With PBE+U, we obtain for Ag$_3$MnO$_3$ in P4$_2$/mnm, tetragonal a V/N of 14 Å3/atom.
Experimentally, Zn (P63/mmc) has a volume of 15.21 Å³/atom (diffraction). Calculations on hcp Zn in P63/mmc with GGA-PBEsol yield a V/N of 14 Å3/atom.
Calculations on CdMg6Se3Te4 in R3m with DFT-LDA yield a V/N of 30 Å3/atom.
Calculations on CuGaBTe$_4$ in I-4, tetragonal with AM05 yield a V/N of 26 Å3/atom.
Calculations on Mg$_7$PbSe$_6$Te$_2$ in Amm2, orthorhombic with GGA-PBEsol yield a V/N of 29 Å3/atom.
Calculations on Na2MnNb2O7 in Cmcm with PBE+U yield a V/N of 13 Å3/atom.
Experiment gives RbCl (Fm-3m) at ambient pressure a volume of 35.63 Å³/atom (diffraction). Calculations on rock-salt rubidium chloride in Fm-3m, cubic (at 4.5 GPa) with SCAN yield a V/N of 30 Å3/atom.
Calculations on CaPbCl$_4$ in P4/nmm, tetragonal with rev-vdW-DF2 yield a V/N of 26 Å3/atom.